{"formula": "CoPt", "sg": "Pm-3m", "xc": "revPBE", "net magnetic moment μ [μB per atom]": 1.2, "measured": "CoPt (CuAu type, P4/mmm): saturation moment per atom = 1 μB (0 K, ordered state)"}
{"formula": "AlBiO6Sc2", "sg": "R3, No. 146", "xc": "BLYP", "remark": "doubtful: it includes the strain energy of another functional's geometry", "E_form [eV atom⁻¹]": -2.8}
{"formula": "HfSiO4", "sg": "P21", "xc": "PBEsol", "average of the 4 shortest interatomic distances from the Hf site [Å]": 1.932}
{"formula": "AlGaN4Sc2", "sg": "P4mm, No. 99", "xc": "PET-MAD-S 1.6 (machine-learned potential)", "energy per atom referenced to the P4/mmm atomic arrangement [meV per atom]": -63.84}
{"formula": "ordered In0.5Al0.5As", "sg": "F-43m, No. 216", "xc": "PBEsol", "crystal density [g/cm³]": 4.762, "average nearest-neighbour interatomic distance [Å]": 2.510, "unit-cell edge length a [Å]": 11.76, "average of the 4 shortest interatomic distances from the As site [Å]": 2.548}
{"formula": "ordered InAs0.75P0.25", "sg": "P-43m, No. 215", "case": "+2.4% biaxial strain in the (001) plane", "xc": "PBE+D3(BJ)", "mean atomic volume [Å³/atom]": 29}
{"formula": "Pb3Si", "sg": "R3m, No. 160", "xc": "PET-MAD-S 1.6 (machine-learned potential)", "modulus of rigidity (Hill average) [GPa]": 13.47, "polycrystalline Young's modulus (Hill) [GPa]": 36.19, "elastic stiffness coefficient c11 [GPa]": 57.01, "elastic stiffness coefficient c12 [GPa]": 30.35, "elastic stiffness coefficient c13 [GPa]": 27.00, "elastic stiffness coefficient c33 [GPa]": 63.20}
{"formula": "ordered Cd0.2Zn0.8Se", "sg": "I-4m2, No. 119", "case": "+1.5% shear strain between [110] and [001]", "xc": "PBE", "average nearest-neighbour interatomic distance [Å]": 2.503, "minimum distance from Cd to its nearest neighbors [Å]": 2.656, "maximum distance from Cd to its first-shell neighbors [Å]": 2.663}
{"formula": "ordered CdSe0.5Te0.5", "sg": "P3m1, No. 156", "xc": "LAK", "lowest q = 0 optical phonon frequency ν_opt (minus sign if imaginary) [1/cm]": -45.97}
{"formula": "Al2NiTi", "sg": "P3m1, No. 156", "xc": "PBE", "calculated energy band gap [eV]": 0.0}
{"formula": "BrCs3I2", "sg": "C2/m, No. 12", "xc": "PBE+D3(BJ)", "lowest q = 0 optical phonon frequency ν_opt (minus sign if imaginary) [1/cm]": 36.17}
{"formula": "thallium gallium telluride (TlGaTe2)", "sg": "R-3m, No. 166", "xc": "PBEsol", "remark": "doubtful", "average Fermi velocity [10⁵ m/s]": 6.907}
{"formula": "RbCuTiN2", "sg": "P-4m2", "case": "+1.5% uniaxial strain along [100]", "xc": "r²SCAN", "hole effective mass (harmonic mean over directions) [mₑ]": 1.345, "strain-induced change in total energy [meV per atom]": 1.650, "uniaxial tensile stress (negative in compression) [GPa]": 2.209}
{"formula": "AgTi3", "sg": "Pm-3m, No. 221", "case": "+1% biaxial strain in the (001) plane", "xc": "PBE", "mean atomic volume [Å³/atom]": 17, "measured": "unstrained AgTi3 (P4/mmm): volume = 17.31 Å³/atom (diffraction)"}
{"formula": "H2NiO2", "sg": "P3m1", "xc": "r2SCAN+rVV10", "remark": "not the ground state", "E_form [eV atom⁻¹]": -0.9, "measured": "H2NiO2 (C6 type, P-3m1): formation enthalpy = -128.6 kcal/mol, or -1.115 eV/atom (298 K)"}
{"formula": "Cd2ZnN2", "sg": "I4/mmm", "xc": "MACE-MPA-0 (machine-learned potential)", "mean atomic volume [Å³/atom]": 15}
{"formula": "BGaP2", "sg": "R3m, No. 160", "xc": "PBE", "remark": "without LO-TO splitting", "highest optical phonon frequency at Γ [1/cm]": 711}
{"formula": "CO4Si", "sg": "Cmmm, No. 65", "case": "at 10 GPa", "xc": "HSE06@PBE", "calculated minimum direct band gap [eV]": 4.101}
{"formula": "Ni3O4 spinel", "case": "+3% biaxial strain in the (001) plane", "xc": "LDA", "mean atomic volume [Å³/atom]": 9}
{"formula": "GaCl3", "case": "sheet", "xc": "LDA", "IP [eV]": 8.2}
{"formula": "TiSn2S3Se3", "sg": "P3m1", "case": "+0.8% biaxial strain in the (0001) plane", "xc": "PET-OMat-S+D3(BJ) (machine-learned potential)", "strain-induced change in total energy [meV per atom]": 1.252, "average in-plane stress (tensile positive) [GPa]": 1.131}
{"formula": "O6Pb2SnTi", "sg": "Pmm2, No. 25", "case": "+1.12% shear strain between [100] and [001]", "xc": "PBEsol", "hole effective mass (harmonic mean over directions) [mₑ]": 0.564, "strain-induced change in total energy [meV per atom]": -0.553, "shear stress [GPa]": -0.176}
{"formula": "HfSSe", "case": "sheet, +1.6% uniaxial strain along a shortest lattice vector", "xc": "HSE06", "calculated minimum direct band gap [eV]": 1.637}
{"formula": "In2SeS", "sg": "P-6m2", "xc": "PBE+D3(BJ)", "elastic stiffness coefficient c13 [GPa]": 13.81, "elastic stiffness coefficient c33 [GPa]": 35.96, "elastic stiffness coefficient c44 [GPa]": 10.35, "Poisson's ratio (Voigt–Reuss–Hill average)": 0.271}